As measured, MgO3Zn2 (alloy, P63mc) has a band gap of 3.99 eV (film, optical transmission). Calculations on a neutral V_Mg center in trigonal MgO3Zn2 (space group No. 164) (48-atom cell) with PBE0 (remark: doubtful: the moment doesn't fit the electron count, so bands are partly filled on this k-mesh) yield a computed largest gap near EF of 2.874 eV, a computed HOMO-LUMO gap of 0.000 eV, a net spin magnetic moment per cell of 1.5 μB and a largest single-site spin moment (m_max) of 0.221 μB.
With DFT-HSE06, we obtain for a neutral V_Ga center (next to 3 As and 1 Sb) in monoclinic As5Ga4In2Sb (space group No. 5) (24-atom cell, from the pure elements) (remark: doubtful: it includes the strain energy of another functional's geometry) an E_f of 2.97 eV.
Calculations on hexagonal AuBi (space group No. 194) with DFT-HSE06 yield a density of states within about 0.2 eV of the Fermi energy of 0.335 states/eV per atom and a mean Fermi speed of 10.98 10⁵ m/s.
Calculations on BaSr2In3 (space group P4/mmm) with PET-OMat-S (machine-learned potential) (remark: doubtful: it relaxed to a cell whose proportions differ from the given one's by over 8%; without LO-TO splitting) yield a maximum zone-center phonon frequency (no LO-TO splitting) of 101 cm-1.